Re3Ir [P63/mmc] by GGA-PBE -> bulk modulus 362 GPa
Ac2CuO4 [I4/mmm] by r²SCAN -> computed band gap 0.83 eV
Cs2MgI4 [Fd-3m] by HSE06 -> computed least direct gap 4.25 eV
KMo2Se2 [P-6m2] by r²SCAN -> volume 27.3 Å³ per atom
KAgCl2F [P4/mmm] by r²SCAN -> net moment 0.00 μB per atom
CaLa2S4 [Pbam] by HSE06 -> computed band gap 2.20 eV [observed: CaLa2S4 (Th3P4 type, I-43d): band gap = 2.7 eV (powder)]
eta2-CuAl [C2/m] by GGA-PBE -> volume 14.1 Å³ per atom [observed: volume = 14.03 Å³/atom (diffraction)]
KLaVO4 [P4/nmm] by r2SCAN+rVV10 -> computed least direct gap 0.96 eV
Th4Pa3Ru3 [P63mc] by r²SCAN -> energy of formation -0.36 eV per atom
LiLu2NbO6 [Pmn21] by r²SCAN -> computed band gap 3.83 eV
FePtGe2 [P21/m] by r2SCAN with spin-orbit coupling in second variation -> orbital moment of the most magnetic atom in r2SCAN 0.042 μB
ZnMn2FeF8 [Immm] by GGA-PBE -> volume 12.9 Å³ per atom
Ce3NiSb6 [C2/m] by r²SCAN -> energy of formation -0.89 eV per atom
PrMgPt [P-62m] by r²SCAN (remark: 4f moments left out) -> net moment 0.00 μB per atom
AgHgSCl [Pbam] by r2SCAN+rVV10 -> density 6.49 g/cm³, energy above competing phases -18 meV/atom, cohesive energy 2.56 eV/atom
CoV2O6 [C2/c] by r2SCAN+U -> volume 10.4 Å³ per atom [observed: CoV2O6 (C2): volume = 11.12 Å³/atom (diffraction)]
RbGdO2 [R-3m] by r²SCAN -> net moment 0.00 μB per atom
RbAsF6 [R-3] by HSE06 -> computed least direct gap 8.25 eV
AuTa5AsN3 [P3m1] by r²SCAN -> net moment 0.00 μB per atom
β-CrPO4 [Cmcm] by r2SCAN+rVV10 -> energy of formation -2.47 eV per atom
Li4CrN3 [Ibca] by HSE06 -> computed least direct gap 1.19 eV
CoFeO(AsO4) [C2/c] by a study of an altermagnet's splitting in HSE06 (with r2SCAN+U's k-mesh correction) (remark: from a coarse k-mesh) -> mean altermagnetic splitting in HSE06 0.074 eV
AgVCl3 [R-3] by r2SCAN+U (remark: the magnetic order is undecided) -> net moment 0.60 μB per atom
scheelite HfGeO4 by HSE06 -> net moment 0.00 μB per atom